First-principles data

BiSbGa$_{2}$Te$_{6}$ [Pm, no. 6], -2.25% uniaxial strain along [010] | PBE+D3(BJ) | distance from tellurium to the furthest atom in its first coordination sphere 3.188 Å | average transverse strain 0.743 %
In$_{2}$GeSiO$_{7}$ [Cm, no. 8] | GW (G₀W₀@PBE) | calculated E$_{g}$ 4.37 eV
Au$_{2}$MnBa [P4/mmm, no. 123], +1% biaxial strain in the (110) plane | SevenNet-0 (machine-learned potential) | atomic volume 24.7 Å³/atom
MoZnSr$_{2}$O$_{6}$ [Fm$\bar{3}$m, no. 225] | HSE06@PBE | calculated E$_{g}$ 4.02 eV; vs measured: MoZnSr2O6 (I4/m): band gap 2.7 eV (powder, diffuse reflectance)
Ti$_{2}$HfGeO$_{8}$ [Pmm2, no. 25] | PBEsol | formation enthalpy -2.89 eV/atom
Mg2STe [P3m1] | PBE | frequency of the lowest Γ-point optical mode (negative values denote imaginary frequencies) 63.38 cm-1
Pb$_{3}$Mg$_{2}$Se$_{5}$ [I4/mmm, no. 139] | PBE | a 4.277 Å | c lattice constant 29.42 Å | calculated density 6.573 g/cc | mean nearest-neighbour distance 2.797 Å | shortest Mg–X distance (X in the first shell) 2.638 Å | distance from magnesium to the furthest atom in its first coordination sphere 3.026 Å
WTaS$_{2}$Se$_{2}$ [P3m1, no. 156], -0.5% biaxial strain in the (0001) plane | LDA | near-Fermi-level density of states (DOS, window half-width ≈ 0.4 eV) 0.343 states/eV per atom
Zr$_{2}$FeLiF$_{11}$ [C2/m, no. 12] | PBE+U | atomic volume 14.2 Å³/atom
BaSrTi2O6 [Pm], +1.6% biaxial strain in the (100) plane | rVV10 | calculated E$_{g}$ 1.83 eV; vs measured: Ba0.5Sr0.5TiO3 (alloy, Pm-3m): optical gap 3.2 eV (film, spin-coated at 8000 rpm on Si, annealed at 850 C, Tauc plot from reflectance)
macedonite (TiPbO$_{3}$), +1% biaxial strain in the (110) plane | PBE | calculated E$_{g}$ 1.62 eV
SrInPb [Pnma] | PBE+D3(BJ) | formation enthalpy -0.44 eV/atom
PbGe [F$\bar{4}$3m, no. 216] | PET-OMAD-S (machine-learned potential) | modulus of rigidity (Hill average) 9.97 GPa | VRH Young's modulus 27.56 GPa | C$_{11}$ 45.04 GPa | C$_{12}$ 35.83 GPa | C$_{44}$ 16.62 GPa | Poisson's ratio (Voigt–Reuss–Hill average) 0.382
GeSc$_{2}$Se$_{2}$Te$_{2}$, 2D slab, +0.5% biaxial strain in its plane | LDA | near-Fermi-level density of states (DOS, window half-width ≈ 0.2 eV) 0.290 states/eV per atom
Fe$_{2}$BaP$_{2}$O$_{8}$ [P$\bar{1}$, no. 2], +2.4% uniaxial strain along [010] | r2SCAN | a 4.794 Å | b lattice parameter 4.913 Å | c lattice constant 8.353 Å | calculated density 4.575 g/cc | mean nearest-neighbour distance 1.717 Å | shortest Ba–X distance (X in the first shell) 2.826 Å
VNiSi [F-43m] | PW91 | magnetic moment 0.32 μB per atom